Calculated properties

trigonal InGa₅P₃Sb₃ [P3m1, no. 156] was studied in PET-OMat-S (machine-learned potential) (remark: without LO-TO splitting), where its highest optical phonon frequency at Γ equals 333 cm-1.

monoclinic ordered In₀.₆₂₅Ga₀.₃₇₅Bi [C2/m, no. 12] was studied in r2SCAN meta-GGA, where its enthalpy of formation equals 0.08 eV/atom.

tetragonal CaTiO₃ [P4mm, no. 99] was studied in DFT-LDA, where its V/N equals 11.2 Å³/atom. Measurements on CaTiO3 (Pnma) find a volume of 11.18 Å³/atom (298 K, diffraction).

Ag2Ge3 [P63/mmc] was studied in DFT (PBEsol) (remark: doubtful), where its average DOS within approximately ±0.2 eV of the Fermi level equals 0.478 states/eV per atom.

Within DFT (PBEsol), monoclinic Ag₂CaI₄ [C2/m, no. 12] is found to have a modulus of rigidity (Hill average) of 5.04 GPa, a Young's modulus (Voigt–Reuss–Hill average) of 13.63 GPa, a νH of 0.351, a vL (polycrystal) of 2.077 km s⁻¹ and a polycrystalline shear wave velocity of 0.996 km s⁻¹.

tetragonal NbMoAl₆ [P4/mmm, no. 123] was studied in r2SCAN meta-GGA, where its V/N equals 15.3 Å³/atom.

Within r2SCAN meta-GGA, rhombohedral Cd₂Zn₃Ga₃ [R32, no. 155] (+2% biaxial strain in the (0001) plane) (remark: doubtful) is found to have an average DOS within approximately ±0.2 eV of the Fermi level of 0.332 states/eV per atom.

monoclinic Tl₂PbSe₃ [C2/m, no. 12] was studied in DFT (PBEsol), where its density equals 8.704 g/cm3, its mean distance to the closest neighbouring atom equals 2.939 Å, its lattice parameter a equals 13.49 Å, its cell parameter along the b axis equals 5.878 Å, its lattice parameter c equals 8.693 Å and its β (conventional cell) equals 109.2 °.

Within DFT (PBEsol), Ti5Si [Cmmm] (at 5 GPa) is found to have an average DOS within approximately ±0.2 eV of the Fermi level of 1.284 states/eV per atom and a relative enthalpy ΔH vs. the R32 polymorph of 14.57 meV atom⁻¹.

Within HSE06 hybrid DFT, Y5ScIr3Pd3 [Imm2] is found to have a calculated band-gap energy of 0.00 eV.

Within r2SCAN meta-GGA, Co2FeAl [Fm-3m] (+0.8% biaxial strain in the (110) plane) is found to have a V/N of 11.5 Å³/atom.

Within HSE06 hybrid DFT, V2Ti2O7 [Fd-3m] (on the lattice of Al2Ti2O7) is found to have a mean distance to the closest neighbouring atom of 1.944 Å and an average nearest-neighbor distance at the 8-coordinate V site of 2.188 Å.